Relaxed structures from a DFT study of Rh on Ga's site in GaSb (F-43m)

They can include metastable forms and reference structures, such as a clean host or a free molecule. Learned potentials proposed many of the starting structures, and made any amorphous part.

A periodic cell (Ga26RhSb27, charge -3, net moment 1 μB), relaxed in HSE06:
54
Lattice="9.157 0 -9.157 0 9.157 -9.157 9.157 9.157 0" pbc="T T T"
Ga 12.165 12.164 -18.239
Ga 15.3 15.279 -18.239
Sb 10.6 10.596 -16.86
Sb 16.913 16.855 -16.921
Sb 13.719 13.725 -16.806
Ga 12.159 9.22 -15.308
Ga 9.225 12.167 -15.299
Ga 12.214 15.233 -15.256
Ga 18.228 15.275 -15.311
Ga 15.317 18.239 -15.329
Ga 15.224 12.203 -15.243
Sb 10.671 7.614 -13.784
Sb 7.622 10.682 -13.772
Sb 10.666 13.725 -13.751
Sb 13.724 10.635 -13.747
Sb 16.778 13.733 -13.738
Sb 13.723 16.807 -13.745
Ga 12.189 6.117 -12.2
Ga 9.153 9.142 -12.241
Ga 15.291 9.218 -12.183
Ga 6.106 12.193 -12.204
Ga 12.229 12.203 -12.246
Ga 18.228 12.175 -12.197
Ga 15.239 15.245 -12.229
Ga 9.23 15.276 -12.173
Ga 12.137 18.241 -12.154
Sb 10.679 4.535 -10.696
Sb 7.623 7.618 -10.689
Sb 13.771 7.617 -10.685
Sb 4.537 10.682 -10.689
Sb 10.683 10.679 -10.7
Sb 13.73 13.735 -10.687
Sb 7.62 13.759 -10.693
Sb 16.843 10.608 -10.641
Sb 10.534 16.864 -10.563
Rh 9.135 0.065 -9.168
Ga 9.151 6.061 -9.163
Ga 6.07 9.143 -9.16
Ga 12.227 9.144 -9.168
Ga 9.151 12.22 -9.162
Ga 15.282 12.172 -9.248
Ga 12.151 15.285 -9.245
Sb 7.616 4.536 -7.635
Sb 4.528 7.615 -7.642
Sb 10.678 7.617 -7.636
Sb 7.613 10.679 -7.631
Sb 13.762 10.68 -7.64
Sb 10.682 13.76 -7.633
Ga 6.111 6.116 -6.124
Ga 9.148 9.144 -6.088
Ga 12.197 12.192 -6.123
Sb 4.57 4.58 -4.585
Sb 10.678 10.683 -4.557
Sb 7.629 7.616 -4.545

A periodic cell (Ga26RhSb27, charge +1, net moment 1 μB), relaxed in DD-RSH-CAM:
54
Lattice="9.157 0 -9.157 0 9.157 -9.157 9.157 9.157 0" pbc="T T T"
Sb 10.632 10.536 -16.826
Sb 13.734 13.728 -16.794
Sb 16.804 16.865 -16.805
Ga 9.18 6.149 -15.255
Ga 9.167 12.174 -15.277
Ga 12.227 9.174 -15.239
Sb 10.702 7.643 -13.714
Sb 7.644 10.696 -13.704
Sb 13.736 10.715 -13.734
Sb 10.681 13.73 -13.738
Sb 16.792 13.728 -13.732
Sb 13.736 16.759 -13.735
Ga 6.117 6.098 -12.192
Ga 9.162 9.151 -12.192
Ga 12.198 12.215 -12.198
Sb 10.68 4.553 -10.671
Sb 7.639 7.625 -10.672
Sb 13.724 7.638 -10.695
Sb 16.829 10.529 -10.651
Sb 4.601 10.693 -10.667
Sb 10.679 10.69 -10.675
Sb 13.737 13.726 -10.674
Sb 7.64 13.762 -10.675
Sb 10.654 16.863 -10.679
Ga 9.157 6.087 -9.156
Ga 15.267 6.143 -9.169
Ga 6.115 9.15 -9.151
Ga 12.198 9.148 -9.162
Ga 9.156 12.22 -9.158
Rh 9.152 18.26 -9.163
Ga 6.133 3.017 -9.143
Ga 3.044 6.153 -9.134
Ga 3.027 12.171 -9.146
Sb 7.644 4.553 -7.63
Sb 4.59 7.644 -7.614
Sb 10.675 7.623 -7.639
Sb 7.635 10.69 -7.639
Sb 13.709 10.69 -7.641
Sb 10.671 13.76 -7.64
Ga 6.085 0.078 -6.076
Ga 3.047 3.089 -6.115
Ga 6.106 6.089 -6.111
Ga 12.2 6.097 -6.119
Ga 9.15 9.15 -6.121
Ga 6.115 12.215 -6.115
Sb 4.579 4.58 -4.577
Sb 7.616 7.637 -4.598
Sb 10.674 10.692 -4.612
Ga 3.076 0.078 -3.076
Ga 9.144 6.138 -3.062
Ga 6.081 9.161 -3.08
Ga 0.012 3.02 -3.032
Ga 6.112 3.084 -3.038
Ga 3.051 6.089 -3.043

A periodic cell (Ga26RhSb27), relaxed in DD-RSH-CAM:
54
Lattice="9.157 0 -9.157 0 9.157 -9.157 9.157 9.157 0" pbc="T T T"
Ga 12.193 12.131 -18.243
Sb 16.92 16.979 -16.921
Sb 13.746 13.762 -16.805
Sb 10.763 10.457 -16.692
Ga 9.147 6.195 -15.302
Ga 9.232 12.137 -15.265
Ga 15.276 12.242 -15.277
Ga 12.217 15.267 -15.256
Sb 10.702 7.606 -13.698
Sb 7.653 10.694 -13.706
Sb 13.728 10.754 -13.742
Sb 10.671 13.767 -13.719
Sb 16.804 13.759 -13.746
Sb 13.737 16.814 -13.733
Ga 6.101 6.108 -12.21
Ga 9.168 9.141 -12.19
Ga 6.126 12.234 -12.185
Ga 12.195 12.242 -12.191
Sb 16.699 10.426 -10.786
Sb 10.66 4.47 -10.659
Sb 7.648 7.604 -10.669
Sb 13.694 7.601 -10.702
Sb 4.606 10.692 -10.658
Sb 10.675 10.7 -10.674
Sb 7.638 13.79 -10.678
Sb 13.729 13.755 -10.66
Sb 10.546 16.978 -10.553
Rh 9.153 0.264 -9.161
Ga 9.158 6.04 -9.154
Ga 3.006 6.195 -9.161
Ga 12.19 9.139 -9.166
Ga 15.289 12.122 -9.212
Ga 9.154 12.242 -9.159
Ga 15.306 6.196 -9.143
Ga 6.125 9.139 -9.147
Sb 7.658 4.469 -7.648
Sb 4.618 7.604 -7.612
Sb 10.668 7.605 -7.643
Sb 7.637 10.7 -7.638
Sb 13.708 10.687 -7.649
Sb 10.674 13.78 -7.635
Ga 6.132 0.069 -6.124
Ga 6.137 6.022 -6.137
Ga 9.145 9.14 -6.122
Ga 12.192 12.234 -6.122
Ga 3.163 9.1 -5.996
Sb 4.58 4.558 -4.577
Sb 7.61 7.604 -4.616
Sb 10.665 10.688 -4.607
Ga 5.975 9.093 -3.178
Ga 3.031 0.068 -3.025
Ga 3.018 6.022 -3.021
Ga 9.175 6.196 -3.012
Ga 9.096 12.129 -3.037

A periodic cell (Ga26RhSb27, charge -1, net moment 1 μB), relaxed in DD-RSH-CAM:
54
Lattice="9.157 0 -9.157 0 9.157 -9.157 9.157 9.157 0" pbc="T T T"
Ga 15.3 15.306 -18.286
Ga 12.191 12.165 -18.227
Sb 16.944 16.873 -16.935
Sb 13.738 13.763 -16.79
Sb 10.708 10.557 -16.735
Ga 9.233 12.174 -15.258
Ga 15.254 12.229 -15.257
Ga 18.292 15.303 -15.29
Ga 12.251 9.154 -15.209
Ga 12.222 15.277 -15.245
Sb 10.695 7.608 -13.723
Sb 7.652 10.688 -13.728
Sb 13.729 10.706 -13.735
Sb 10.68 13.764 -13.721
Sb 16.785 13.763 -13.738
Sb 13.732 16.847 -13.73
Ga 15.205 9.154 -12.259
Ga 12.184 6.058 -12.178
Ga 9.167 9.14 -12.201
Ga 6.107 12.198 -12.193
Ga 12.211 12.229 -12.205
Ga 18.235 12.17 -12.195
Ga 9.178 15.302 -12.173
Ga 15.244 15.278 -12.214
Sb 10.668 4.496 -10.666
Sb 7.64 7.614 -10.667
Sb 13.73 7.608 -10.693
Sb 16.759 10.534 -10.723
Sb 4.571 10.684 -10.651
Sb 10.683 10.693 -10.678
Sb 7.623 13.751 -10.686
Sb 13.727 13.761 -10.668
Sb 10.515 16.874 -10.531
Ga 9.155 6.047 -9.151
Ga 12.206 9.137 -9.163
Ga 9.154 12.227 -9.152
Ga 15.279 12.16 -9.227
Ga 12.162 15.31 -9.168
Rh 9.157 0.174 -9.149
Ga 6.104 9.139 -9.14
Sb 13.737 10.682 -7.651
Sb 7.641 4.497 -7.637
Sb 4.58 7.611 -7.612
Sb 10.668 7.613 -7.636
Sb 7.627 10.691 -7.624
Sb 10.688 13.745 -7.616
Ga 6.177 0.021 -6.168
Ga 6.125 6.058 -6.125
Ga 9.142 9.138 -6.099
Ga 12.206 12.197 -6.104
Sb 4.577 4.564 -4.571
Sb 7.61 7.608 -4.579
Sb 10.657 10.687 -4.574
Ga 2.977 0.021 -2.976

A periodic cell (Ga26RhSb27, charge -2), relaxed in DD-RSH-CAM:
54
Lattice="9.157 0 -9.157 0 9.157 -9.157 9.157 9.157 0" pbc="T T T"
Ga 12.161 12.196 -18.233
Sb 16.993 16.792 -16.963
Sb 10.591 10.61 -16.847
Sb 13.721 13.762 -16.794
Ga 15.383 18.293 -15.385
Ga 12.16 9.241 -15.299
Ga 9.229 12.214 -15.29
Ga 15.226 12.219 -15.253
Ga 12.231 15.292 -15.246
Sb 10.692 7.63 -13.77
Sb 7.647 10.698 -13.771
Sb 13.722 10.663 -13.748
Sb 10.691 13.761 -13.747
Sb 16.751 13.773 -13.745
Sb 13.725 16.897 -13.745
Ga 12.201 6.123 -12.194
Ga 9.164 9.153 -12.234
Ga 15.287 9.239 -12.195
Ga 6.084 12.176 -12.22
Ga 12.226 12.219 -12.235
Ga 18.226 12.235 -12.205
Ga 9.177 15.259 -12.193
Ga 15.224 15.308 -12.236
Sb 10.68 4.558 -10.688
Sb 7.624 7.647 -10.684
Sb 13.78 7.634 -10.694
Sb 16.848 10.631 -10.663
Sb 4.529 10.692 -10.665
Sb 10.69 10.689 -10.694
Sb 7.608 13.722 -10.706
Sb 13.723 13.775 -10.698
Sb 10.464 16.802 -10.516
Ga 15.29 12.214 -9.254
Rh 9.13 0.075 -9.174
Ga 9.152 6.09 -9.162
Ga 12.234 9.151 -9.172
Ga 9.155 12.217 -9.159
Ga 12.152 15.281 -9.191
Ga 6.072 9.154 -9.148
Ga 6.146 15.273 -9.126
Sb 13.778 10.697 -7.665
Sb 7.621 4.559 -7.636
Sb 4.526 7.635 -7.627
Sb 10.679 7.642 -7.639
Sb 7.616 10.69 -7.627
Sb 10.701 13.72 -7.612
Ga 6.106 6.124 -6.123
Ga 9.143 9.152 -6.087
Ga 12.226 12.174 -6.099
Ga 9.132 15.259 -6.128
Sb 4.575 4.589 -4.582
Sb 7.616 7.631 -4.55
Sb 10.65 10.705 -4.552
Ga 12.074 9.139 -2.944

A periodic cell (Ga26RhSb27, charge +2), relaxed in DD-RSH-CAM:
54
Lattice="9.157 0 -9.157 0 9.157 -9.157 9.157 9.157 0" pbc="T T T"
Sb 10.523 10.572 -16.911
Sb 13.721 13.708 -16.793
Sb 16.79 16.84 -16.75
Ga 12.175 9.182 -15.281
Ga 9.198 6.118 -15.231
Sb 10.689 13.7 -13.758
Sb 10.693 7.653 -13.713
Sb 7.627 10.687 -13.686
Sb 13.735 10.701 -13.736
Sb 16.781 13.707 -13.72
Sb 13.735 16.732 -13.737
Ga 6.123 6.096 -12.184
Ga 9.159 9.154 -12.182
Ga 15.294 9.181 -12.188
Ga 12.199 12.202 -12.196
Sb 10.69 4.606 -10.682
Sb 7.63 7.632 -10.67
Sb 13.746 7.654 -10.685
Sb 4.598 10.684 -10.671
Sb 10.682 10.683 -10.672
Sb 7.649 13.749 -10.67
Sb 13.747 13.71 -10.681
Sb 10.69 16.833 -10.72
Sb 16.933 10.593 -10.569
Ga 9.156 6.114 -9.154
Ga 12.204 9.152 -9.161
Ga 9.157 12.206 -9.157
Rh 9.149 18.148 -9.171
Ga 6.136 3.037 -9.108
Ga 3.055 6.127 -9.126
Ga 6.112 9.154 -9.149
Sb 7.624 4.605 -7.625
Sb 10.683 7.632 -7.64
Sb 4.572 7.656 -7.624
Sb 7.634 10.685 -7.639
Sb 13.715 10.683 -7.638
Sb 10.667 13.745 -7.644
Ga 6.068 0.076 -6.055
Ga 9.091 3.04 -6.113
Ga 3.057 3.091 -6.121
Ga 6.081 6.122 -6.092
Ga 12.191 6.092 -6.129
Ga 9.155 9.154 -6.126
Ga 6.113 12.203 -6.118
Sb 4.579 4.58 -4.576
Sb 7.625 7.651 -4.594
Sb 10.686 10.687 -4.624
Ga 3.094 0.077 -3.098
Ga 3.08 6.122 -3.055
Ga 9.128 6.113 -3.081
Ga 0.07 3.05 -3.045
Ga 6.102 3.092 -3.029
Ga 3.014 3.028 -0.039
Ga 6.109 6.127 -0.021

A periodic cell (Ga26RhSb27, charge -4), relaxed in DD-RSH-CAM with forces of up to 0.12 eV/Å left:
54
Lattice="9.157 0 -9.157 0 9.157 -9.157 9.157 9.157 0" pbc="T T T"
Ga 12.14 12.117 -18.238
Ga 15.302 15.311 -18.19
Sb 10.527 10.527 -16.943
Sb 16.829 16.953 -16.856
Sb 13.705 13.695 -16.831
Ga 12.131 9.245 -15.343
Ga 9.227 12.11 -15.33
Ga 12.185 15.181 -15.28
Ga 18.173 15.315 -15.329
Ga 15.213 12.205 -15.231
Ga 15.231 18.218 -15.246
Sb 10.663 7.622 -13.8
Sb 7.598 10.685 -13.76
Sb 10.635 13.691 -13.766
Sb 13.722 10.611 -13.75
Sb 16.81 13.703 -13.729
Sb 13.72 16.691 -13.731
Ga 12.24 12.206 -12.261
Ga 12.184 6.139 -12.2
Ga 9.158 9.152 -12.243
Ga 15.316 9.243 -12.155
Ga 18.223 12.121 -12.17
Ga 6.135 12.242 -12.18
Ga 15.276 15.192 -12.202
Ga 9.28 15.309 -12.166
Ga 12.21 18.225 -12.219
Sb 10.685 4.525 -10.705
Sb 7.631 7.621 -10.685
Sb 13.78 7.624 -10.679
Sb 4.554 10.691 -10.71
Sb 10.685 10.694 -10.695
Sb 13.742 13.711 -10.667
Sb 7.639 13.829 -10.672
Sb 16.906 10.544 -10.563
Sb 10.589 16.961 -10.629
Ga 15.305 12.134 -9.253
Ga 12.14 15.322 -9.306
Ga 9.155 6.046 -9.161
Ga 6.073 9.153 -9.157
Ga 12.236 9.154 -9.163
Ga 9.155 12.25 -9.161
Rh 9.124 18.253 -9.167
Sb 4.516 7.622 -7.654
Sb 10.666 13.835 -7.653
Sb 7.612 4.528 -7.627
Sb 10.678 7.618 -7.638
Sb 7.622 10.694 -7.629
Sb 13.754 10.696 -7.615
Ga 6.116 6.141 -6.128
Ga 9.154 9.153 -6.079
Ga 12.177 12.248 -6.146
Sb 4.576 4.603 -4.582
Sb 10.707 10.695 -4.567
Sb 7.637 7.625 -4.532

A periodic cell (Ga26RhSb27, charge -3, net moment 1 μB), relaxed in DD-RSH-CAM:
54
Lattice="9.157 0 -9.157 0 9.157 -9.157 9.157 9.157 0" pbc="T T T"
Ga 12.163 12.16 -18.238
Ga 15.304 15.281 -18.232
Sb 10.598 10.59 -16.862
Sb 16.919 16.866 -16.927
Sb 13.717 13.724 -16.808
Ga 12.158 9.219 -15.309
Ga 9.226 12.163 -15.302
Ga 12.214 15.233 -15.257
Ga 18.222 15.278 -15.315
Ga 15.32 18.234 -15.331
Ga 15.224 12.203 -15.243
Sb 10.669 7.611 -13.787
Sb 7.62 10.682 -13.774
Sb 10.664 13.723 -13.752
Sb 13.724 10.632 -13.747
Sb 16.78 13.732 -13.737
Sb 13.723 16.809 -13.745
Ga 12.189 6.119 -12.2
Ga 9.154 9.142 -12.244
Ga 15.291 9.216 -12.183
Ga 6.106 12.194 -12.203
Ga 12.229 12.203 -12.246
Ga 18.228 12.172 -12.194
Ga 15.239 15.246 -12.228
Ga 9.237 15.279 -12.169
Ga 12.135 18.235 -12.152
Sb 10.681 4.533 -10.698
Sb 7.624 7.62 -10.688
Sb 13.775 7.614 -10.683
Sb 4.535 10.681 -10.691
Sb 10.682 10.68 -10.699
Sb 13.731 13.734 -10.685
Sb 7.619 13.764 -10.694
Sb 16.843 10.604 -10.641
Sb 10.528 16.875 -10.556
Ga 12.147 15.287 -9.252
Rh 9.134 0.079 -9.168
Ga 9.151 6.059 -9.163
Ga 6.068 9.143 -9.159
Ga 12.229 9.143 -9.168
Ga 9.151 12.224 -9.163
Ga 15.285 12.169 -9.249
Sb 7.615 4.534 -7.634
Sb 4.524 7.612 -7.644
Sb 10.677 7.618 -7.637
Sb 7.615 10.679 -7.632
Sb 13.764 10.68 -7.638
Sb 10.683 13.764 -7.632
Ga 6.111 6.118 -6.124
Ga 9.147 9.144 -6.085
Ga 12.197 12.193 -6.123
Sb 4.571 4.581 -4.584
Sb 10.68 10.682 -4.556
Sb 7.631 7.613 -4.542

A periodic cell (Ga26RhSb27, charge -2, net moment 2 μB), relaxed in DD-RSH-CAM:
54
Lattice="9.157 0 -9.157 0 9.157 -9.157 9.157 9.157 0" pbc="T T T"
Ga 12.194 12.153 -18.238
Ga 15.31 15.322 -18.242
Sb 16.895 16.933 -16.902
Sb 13.739 13.746 -16.808
Sb 10.72 10.577 -16.745
Ga 9.232 12.154 -15.271
Ga 15.255 12.228 -15.254
Ga 12.217 15.244 -15.255
Ga 18.243 15.324 -15.312
Ga 15.294 18.278 -15.295
Sb 10.681 7.607 -13.74
Sb 7.626 10.689 -13.744
Sb 13.733 10.691 -13.737
Sb 10.665 13.746 -13.732
Sb 16.808 13.747 -13.737
Sb 13.737 16.796 -13.734
Ga 12.185 6.076 -12.185
Ga 9.16 9.151 -12.218
Ga 18.241 12.148 -12.191
Ga 6.124 12.219 -12.187
Ga 12.217 12.228 -12.215
Ga 15.257 15.246 -12.212
Ga 9.231 15.32 -12.162
Ga 12.177 18.277 -12.175
Sb 10.676 4.503 -10.677
Sb 7.64 7.616 -10.675
Sb 13.74 7.608 -10.683
Sb 16.758 10.555 -10.716
Sb 4.568 10.689 -10.684
Sb 10.682 10.694 -10.681
Sb 13.733 13.746 -10.66
Sb 7.632 13.792 -10.682
Sb 10.568 16.932 -10.578
Rh 9.165 0.196 -9.151
Ga 9.159 6.05 -9.155
Ga 12.219 9.15 -9.158
Ga 6.096 9.15 -9.154
Ga 15.283 12.148 -9.229
Ga 9.156 12.244 -9.157
Ga 12.156 15.325 -9.225
Sb 7.637 4.504 -7.635
Sb 4.574 7.607 -7.632
Sb 10.676 7.616 -7.635
Sb 7.632 10.694 -7.632
Sb 13.744 10.69 -7.628
Sb 10.68 13.788 -7.632
Ga 6.129 6.076 -6.126
Ga 3.09 9.153 -6.066
Ga 9.154 9.151 -6.093
Ga 12.191 12.221 -6.122
Sb 4.579 4.574 -4.577
Sb 7.631 7.608 -4.571
Sb 10.687 10.689 -4.569
Ga 6.064 9.156 -3.091

A periodic cell (Ga26RhSb27, charge -2, net moment 2 μB), relaxed in HSE06:
54
Lattice="9.157 0 -9.157 0 9.157 -9.157 9.157 9.157 0" pbc="T T T"
Ga 15.31 15.323 -18.253
Ga 12.203 12.156 -18.238
Sb 16.891 16.934 -16.895
Sb 13.746 13.752 -16.8
Sb 10.716 10.581 -16.748
Ga 9.232 12.157 -15.263
Ga 15.253 12.222 -15.254
Ga 12.215 15.247 -15.255
Ga 18.253 15.323 -15.31
Ga 15.29 18.286 -15.288
Sb 10.689 7.612 -13.737
Sb 7.631 10.685 -13.737
Sb 13.734 10.686 -13.737
Sb 10.672 13.751 -13.724
Sb 16.798 13.751 -13.744
Sb 13.736 16.792 -13.735
Ga 12.181 6.069 -12.181
Ga 9.164 9.148 -12.214
Ga 15.223 9.157 -12.245
Ga 6.121 12.217 -12.192
Ga 12.217 12.222 -12.216
Ga 18.242 12.153 -12.2
Ga 9.22 15.322 -12.163
Ga 15.258 15.25 -12.212
Ga 12.182 18.285 -12.181
Sb 10.668 4.501 -10.668
Sb 7.638 7.62 -10.676
Sb 13.735 7.612 -10.689
Sb 16.759 10.563 -10.715
Sb 4.576 10.684 -10.681
Sb 10.682 10.691 -10.684
Sb 7.634 13.781 -10.682
Sb 13.727 13.751 -10.671
Sb 10.575 16.932 -10.581
Rh 9.162 0.189 -9.154
Ga 9.158 6.059 -9.155
Ga 12.214 9.149 -9.162
Ga 9.156 12.235 -9.157
Ga 15.272 12.152 -9.227
Ga 12.159 15.323 -9.213
Ga 6.1 9.148 -9.149
Sb 7.646 4.501 -7.644
Sb 4.578 7.611 -7.624
Sb 10.678 7.619 -7.635
Sb 7.631 10.691 -7.63
Sb 13.737 10.685 -7.631
Sb 10.679 13.778 -7.631
Ga 6.133 6.069 -6.13
Ga 9.152 9.148 -6.097
Ga 3.088 9.157 -6.069
Ga 12.196 12.218 -6.118
Sb 4.578 4.578 -4.577
Sb 7.624 7.613 -4.576
Sb 10.683 10.685 -4.577
